DFT results

Q: What does PBE give for Al2CO [Pna21]?
A: The calculated bandgap is 2.67 eV.

Q: What does r²SCAN+rVV10 give for Li2Pt(OH)6 [R3]?
A: The calculated bandgap is 3.32 eV.

Q: What does r²SCANh give for Y2(BO3)Cl3 [P-62m]?
A: The calculated bandgap is 4.97 eV.

Q: What does r²SCAN give for EuMo2Al4 [I4/mmm]?
A: The calculated bandgap is 0.00 eV.

Task: estimate the DD-r²SCANH with spin-orbit coupling result for NaAl3P2Se2 [P-4m2].
Answer: calculated bandgap 3.13 eV

Task: estimate the HSE06 result for gamma-Ni2SiO4.
Answer: calculated bandgap 4.94 eV

Task: estimate the HSEsol result for TlCdBr3 [Pnma].
Answer: calculated bandgap 3.42 eV

Task: estimate the r²SCANh result for LuCu2ScO4 [P-3m1].
Answer: calculated bandgap 3.48 eV

Task: estimate the r²SCAN result for Ra2MgUO6 [Fm-3m].
Answer: calculated bandgap 2.22 eV

Task: estimate the r²SCAN+rVV10 result for Pb2Cu(BO3)2 [C2/m].
Answer: calculated bandgap 1.65 eV

Q: What does HSE06 give for Cu3Au2O6 [C2]?
A: The calculated bandgap is 1.75 eV.

Task: estimate the DD-r²SCANH with spin-orbit coupling result for RbBe2(BO3)F2 [R-3c].
Answer: calculated bandgap 10.92 eV
When RbBe2(BO3)F2 (R32) is measured, the optical gap is 8.18 eV (UV absorption edge).

Q: What does r²SCAN+D4 give for LiBi3O6 [R3]?
A: The calculated bandgap is 1.02 eV.

Q: What does PBE give for DyIr2B [P6222] (remark: 4f levels left out)?
A: The calculated bandgap is 0.00 eV.

Task: estimate the HSE06 result for LiLuSi2N4 [Pc].
Answer: calculated bandgap 5.15 eV

Q: What does r²SCAN+rVV10 give for Tl2CuAu3Se3 [P2/c]?
A: The calculated bandgap is 1.14 eV.

Q: What does r²SCAN+rVV10 give for CaIn2Te2I2 [P3m1]?
A: The calculated bandgap is 1.51 eV.

Task: estimate the DD-r²SCANH with spin-orbit coupling result for RbAs [P212121].
Answer: calculated bandgap 1.64 eV

Task: estimate the HSE06 result for LiBeP [Pnma].
Answer: calculated bandgap 1.91 eV

Q: What does HSE06 give for CsRbKAs7 [P1]?
A: The calculated bandgap is 2.34 eV.

Q: What does HSE06 give for NaLiSO4 [I-4]?
A: The calculated bandgap is 7.53 eV.

Task: estimate the HSE06 result for KAg3F4 [Pm-3m].
Answer: calculated bandgap 2.13 eV

Q: What does HSE06 give for NaSbS2 [C2]?
A: The calculated bandgap is 1.88 eV.
Measurements on NaSbS2 (C2/c) find an optical gap of 1.73 eV (at room temperature, by diffuse reflectance, on a powder).

Q: What does HSE06 give for LaInBr4 [P2/c]?
A: The calculated bandgap is 3.22 eV.

Q: What does an optimally tuned hybrid with spin-orbit coupling give for BaPa2O6 [P-3m1]?
A: The calculated bandgap is 5.20 eV.

Task: estimate the HSE06 result for RbTl2NbO4 [Imm2].
Answer: calculated bandgap 3.72 eV

Task: estimate the HSE06 result for Ca2Pb [Pnma].
Answer: calculated bandgap 0.37 eV
Measurements on it find a band gap of 0.46 eV (PbCl2 type).

Task: estimate the HSE06 result for NaAl(CN2)2 [R-3m].
Answer: calculated bandgap 5.09 eV

Q: What does PBEsol give for CsHfTaO5 [C2/m]?
A: The calculated bandgap is 4.08 eV.

Task: estimate the HSE06 result for K2NaGaP2 [Ibam].
Answer: calculated bandgap 2.20 eV

Q: What does r²SCAN give for Ta3Co3B2P [P-62m]?
A: The calculated bandgap is 0.00 eV.

Q: What does r²SCAN give for RbLiLu2Te4 [R-3m]?
A: The calculated bandgap is 1.58 eV.